With DFT-PBE, we obtain for CsRbCa₂Y₂Te₆ in Amm2 (superlattice period 1 + 1) a calculated VBM–CBM gap of 1.43 eV.
With PET-OMat-S (machine-learned potential), we obtain for NiIr in P4/mmm (superlattice period 1 + 1) a formation energy of 0.05 eV atom⁻¹.
As measured, HfSiO4 (amorphous) has a band gap of 6.0 eV. Calculations on HfSiO₄ in Cmmm with GW (G0W0@PBE) yield a calculated VBM–CBM gap of 3.57 eV.
With PBE+D3(BJ), we obtain for WVSe2Te2 in P3m1 an electronic density of states near the Fermi level (within about 0.4 eV) of 0.342 states/eV per atom, a spin polarisation near the Fermi level of -25.04 % and a maximum site-projected spin moment of 0.763 Bohr magnetons.
In the lab, HfSi (Pnma) shows a volume of 16.97 Å³/atom (diffraction). With DFT-PBEsol, we obtain for FeB-type HfSi a mean atomic volume of 16.8 A^3/atom.
With DFT (LDA), we obtain for NiAs-type NiBi in P63/mmc an electronic density of states near the Fermi level (within about 0.4 eV) of 0.646 states/eV per atom.
Calculations on In₃GaAs₂P₂ in Pm (superlattice period 2 + 2) with DFT-PBEsol yield a density of 5.121 g/cc, a mean nearest-neighbor separation of 2.500 Å, a unit-cell parameter a of 7.192 Å, a lattice parameter b of 4.155 Å, a lattice parameter c of 13.80 Å and a lattice parameter β (conventional cell) of 100.1 deg.
Calculations on a nanosheet of MoTe₂ (bilayer, one layer rotated by 180°, Te at the hollow site) with rev-vdW-DF2 yield an E_vac − E_CBM of 4.02 eV.
Calculations on KLaHfTiO₆ in Pm (superlattice period 1 + 1) with GW (G0W0@PBE) yield a calculated VBM–CBM gap of 4.10 eV.
With revPBE, we obtain for PdPt in P4/nmm (superlattice period 2 + 2) a calculated VBM–CBM gap of 0.00 eV.
With DFT-PBE, we obtain for YGe₂ in P6/mmm an electronic density of states near the Fermi level (within about 0.4 eV) of 0.465 states/eV per atom.
With RPBE, we obtain for WMoCo₃Ni₃ in P3m1 (superlattice period 2 + 2) an electronic density of states near the Fermi level (within about 0.4 eV) of 1.024 states/eV per atom.